[DFT-PBEsol] orthorhombic Cu2CaGeS2Te2 in Fmm2, no. 42 (remark: without LO-TO splitting): highest-frequency Γ mode without LO–TO splitting = 366 cm⁻¹
[DFT-HSE06] rhombohedral PbSnSe2 in R3m, no. 160 (remark: without LO-TO splitting): highest-frequency Γ mode without LO–TO splitting = 167 cm⁻¹
[DFT-r2SCAN] tetragonal CaAuHg3 in I4mm, no. 107 (remark: without LO-TO splitting): highest-frequency Γ mode without LO–TO splitting = 136 cm⁻¹
[DFT-PBEsol] monoclinic TaTiGe2Si2 in C2, no. 5 (remark: without LO-TO splitting): highest-frequency Γ mode without LO–TO splitting = 372 cm⁻¹
[DFT-PBEsol] tetragonal LaZnGa3 in I4mm, no. 107 (remark: without LO-TO splitting): highest-frequency Γ mode without LO–TO splitting = 234 cm⁻¹
[PET-OMat-S (machine-learned potential)] MgCd4Te2Se3 in P1 (remark: without LO-TO splitting): highest-frequency Γ mode without LO–TO splitting = 266 cm⁻¹
[DFT-r2SCAN] tetragonal Al5As4Sb in I-4m2, no. 119 (remark: without LO-TO splitting): highest-frequency Γ mode without LO–TO splitting = 383 cm⁻¹
[DFT-HSE06] fluorite-type PtSn2, +1% biaxial strain parallel to (111) (remark: without LO-TO splitting): highest-frequency Γ mode without LO–TO splitting = 146 cm⁻¹
[DFT-PBEsol] BaBO3 in P1 (remark: without LO-TO splitting): highest-frequency Γ mode without LO–TO splitting = 1403 cm⁻¹
[DFT-r2SCAN] wurtzite zinc telluride in P6_3mc, no. 186, +1.2% biaxial strain parallel to (10-10) (remark: without LO-TO splitting): highest-frequency Γ mode without LO–TO splitting = 175 cm⁻¹; vs measured: unstrained ZnTe (F-43m): highest zone-centre phonon = 176.8 cm⁻¹ (inelastic neutron scattering at room temperature)
[r2SCAN+D3(BJ)] trigonal NbWSSe3 in P3m1, no. 156, +1.6% (0001) biaxial strain, out-of-plane dimension fixed (remark: without LO-TO splitting): highest-frequency Γ mode without LO–TO splitting = 374 cm⁻¹
[DFT-r2SCAN] monoclinic Zn5Se3STe in Cm, no. 8, +2% (001) biaxial strain, out-of-plane dimension fixed (remark: without LO-TO splitting): highest-frequency Γ mode without LO–TO splitting = 289 cm⁻¹
[MACE-MPA-0 (machine-learned potential)] monoclinic KSbS in P2_1/m, no. 11 (remark: without LO-TO splitting): highest-frequency Γ mode without LO–TO splitting = 356 cm⁻¹
[DFT-r2SCAN] Ta4AlW5 in P4/mmm, -0.5% biaxial strain in the (001) plane (remark: without LO-TO splitting): highest-frequency Γ mode without LO–TO splitting = 354 cm⁻¹
[DFT-HSE06] rhombohedral In3Al4P7 in R3m, no. 160, in the In3Al4As7 lattice (remark: without LO-TO splitting): highest-frequency Γ mode without LO–TO splitting = 428 cm⁻¹
[DFT-r2SCAN] orthorhombic V2CuS4 in Imm2, no. 44, at p = 5 GPa (remark: without LO-TO splitting): highest-frequency Γ mode without LO–TO splitting = 550 cm⁻¹
[DFT-PBEsol] tetragonal Y3AuCu2 in P4/mmm, no. 123 (remark: without LO-TO splitting): highest-frequency Γ mode without LO–TO splitting = 166 cm⁻¹
[DFT-r2SCAN] trigonal AlGa3N2As2 in P3m1, no. 156 (remark: without LO-TO splitting): highest-frequency Γ mode without LO–TO splitting = 637 cm⁻¹
[DFT-r2SCAN] rhombohedral diindium trisulfide (In2S3) in R-3c, no. 167, -3% biaxial strain parallel to (11-20) (remark: without LO-TO splitting): highest-frequency Γ mode without LO–TO splitting = 364 cm⁻¹; vs measured: unstrained In2S3 (tetragonal defect spinel, I41/amd): highest zone-centre phonon = 367 cm⁻¹ (Raman scattering)
[DFT (LDA)] monoclinic CdPSeS2 in C2/m, no. 12 (remark: without LO-TO splitting): highest-frequency Γ mode without LO–TO splitting = 559 cm⁻¹
[DFT-PBEsol] orthorhombic LaScS3 in Cmcm, no. 63 (remark: without LO-TO splitting): highest-frequency Γ mode without LO–TO splitting = 358 cm⁻¹
[DFT-r2SCAN] HgTl2PbBr4 in C2/m, -2.25% biaxial strain in the (010) plane, other dimensions held (remark: without LO-TO splitting): highest-frequency Γ mode without LO–TO splitting = 134 cm⁻¹
[DFT-r2SCAN] tetragonal Au2CuSiTe4 in I-4, no. 82 (remark: without LO-TO splitting): highest-frequency Γ mode without LO–TO splitting = 322 cm⁻¹
[PET-MAD-S 1.6 (machine-learned potential)] orthorhombic Sr2MgSb2 in Cmc2_1, no. 36, under uniaxial strain of -1.6% in the [001] direction (remark: without LO-TO splitting): highest-frequency Γ mode without LO–TO splitting = 253 cm⁻¹
[DFT-PBEsol] monoclinic Lu2HfZrN2O4 in C2, no. 5 (remark: without LO-TO splitting): highest-frequency Γ mode without LO–TO splitting = 833 cm⁻¹
[PET-OMAD-S (machine-learned potential)] CaLiAs in I4/mmm (remark: without LO-TO splitting): highest-frequency Γ mode without LO–TO splitting = 365 cm⁻¹
[DFT-PBEsol] triclinic LiGe2H3O5 in P1, no. 1 (remark: without LO-TO splitting): highest-frequency Γ mode without LO–TO splitting = 3524 cm⁻¹
[DFT-PBEsol] monoclinic MgHg2S3 in Cc, no. 9, under uniaxial strain of +3.6% in the [010] direction (remark: without LO-TO splitting): highest-frequency Γ mode without LO–TO splitting = 335 cm⁻¹
[DFT-HSE06] trigonal Zr3C2 in P-3m1, no. 164, -0.75% biaxial strain parallel to (11-20) (remark: without LO-TO splitting): highest-frequency Γ mode without LO–TO splitting = 586 cm⁻¹
[PET-MAD-S 1.6 (machine-learned potential)] SrLaAg2Pb2 in P-3m1 (remark: without LO-TO splitting): highest-frequency Γ mode without LO–TO splitting = 133 cm⁻¹
[CHGNet 0.3.0 (machine-learned potential)] In4N2PSb in P3m1, -3% biaxial strain in the (0001) plane (remark: doubtful: it relaxed to a cell whose proportions differ from the given one's by over 8%; without LO-TO splitting): highest-frequency Γ mode without LO–TO splitting = 409 cm⁻¹
[DFT-HSE06] tetragonal ZnAl2SnSb4 in I-42m, no. 121 (remark: without LO-TO splitting): highest-frequency Γ mode without LO–TO splitting = 323 cm⁻¹